[DFT (r2SCAN)] Na3VO4 (P63mc), (10-10) surface: surface energy per unit area = 0.37 J m⁻²
[r2SCAN+rVV10] CrGa3Te6 (P2_1/m) (remark: the magnetic order is undecided): total magnetic moment per atom = 0.30 μ_B/atom
[r2SCAN+rVV10] AlMn3As3 (I-4m2): ρ_calc = 5.30 g/cc, decomposition energy (negative if stable) = 111 meV per atom, cohesive energy = 3.69 eV atom⁻¹, total DOS at the Fermi energy = 0.32 per eV per atom
[DFT-PBEsol] Al2FeMn (I4/mmm) (remark: the magnetic order is undecided): total magnetic moment per atom = 0.00 μ_B/atom [measured: Al2FeMn (alloy, Pm-3m): saturation moment per atom 0.44 μB (2 K, SQUID)]